[PBEsol] AgCu in P4/mmm, No. 123, +1.5% uniaxial strain along [001]: volume = 14.1 Å³/atom
[r2SCAN] RuCu3 in P-6m2 (remark: doubtful: it includes the strain energy of another functional's geometry): formation energy = 0.18 eV/atom
[r2SCAN] GaSe in I4/mcm, -2.4% uniaxial strain along [110]: computed band gap = 0.25 eV; vs lab value: unstrained GaSe (ε): band gap 2.0 eV (298 K, direct)
[MS2] ordered In₀.₇₅Ga₀.₂₅P in Amm2, No. 38, on the lattice of In3GaAs4: computed smallest direct gap = 0.492 eV; vs lab value: In0.75Ga0.25P (P63mc): band gap 1.6 eV (nanostructure, 10 K, photoluminescence assigned to band-to-band emission)